Calculated properties

Q: What does DFT-PBEsol give for GeSi2 (space group P3m1) (-1.2% uniaxial strain along [0001])?
A: The E_strained − E_unstrained is 1.584 meV atom⁻¹ and the uniaxial stress (tension positive) is -2.032 GPa.

Task: estimate the r2SCAN+D3(BJ) result for SrHfO3 (strontium hafnium oxide) (space group Cmcm) (+3% equibiaxial strain in (010)).
Answer: mean high-frequency relative permittivity 4.074 and n_avg (long-wavelength limit, mean over directions) 2.018

Q: What does r2SCAN+rVV10 give for Au3In (space group P63/mmc)?
A: The V/N is 18.0 Å³/atom.
Experiment gives Au3In (Pmmn) a volume of 17.98 Å³/atom (diffraction).

Task: estimate the MS-PBEl result for Cu2YMgSi2 (space group P-3m1) (same cell size and shape as MgYPt2Si2).
Answer: density of states N(E) averaged over approximately EF ± 0.2 eV 0.345 states/eV per atom

Task: estimate the DFT-r2SCAN result for TiGe (space group Pnma) (remark: doubtful).
Answer: electron-phonon resistivity at 300 K 30.1 μΩ cm
Measurements on TiGe (Pnma) find a resistivity of 152.2 μΩ cm (298 K).

Task: estimate the vdW-DF-C09 result for Mg2NiCu (space group Fm-3m).
Answer: enthalpy of formation -0.07 eV atom⁻¹

Task: estimate the DFT-HSE06 result for TiCu3LiSe4 (space group P-43m).
Answer: theoretical density 4.897 g/cm^3, mean NN distance 2.437 Å, a 5.752 Å and average distance from the Se site to its 5 nearest neighbors 2.472 Å
Measurements on it find a = 5.712 Å (single crystal, 293 K, single-crystal X-ray diffraction).

Task: estimate the DFT-HSE06 result for MgY2Ni2 (space group Immm) (at 1.5 GPa).
Answer: lowest zone-center optical phonon frequency (negative if imaginary) 119.4 cm⁻¹

Task: estimate the DFT-PBEsol result for zinc-blende CdSe (space group F-43m).
Answer: V/N 28.2 Å³/atom
When CdSe (P63mc) is measured, the volume is 28.05 Å³/atom (diffraction).

Q: What does DFT-r2SCAN give for MoW2Zr2Ta (space group Amm2)?
A: The electron-phonon coupling strength λ is 1.298 and the electronic mean free path at T = 300 K is 3.141 nm.

Q: What does DFT-HSE06 give for Cd3PdIr2 (space group Cmmm)?
A: The V/N is 16.6 Å³/atom.

Q: What does DFT-PBEsol give for Mg2Cd3SeS4 (space group Cm)?
A: The mean high-frequency relative permittivity is 5.455 and the n_avg (long-wavelength limit, mean over directions) is 2.336.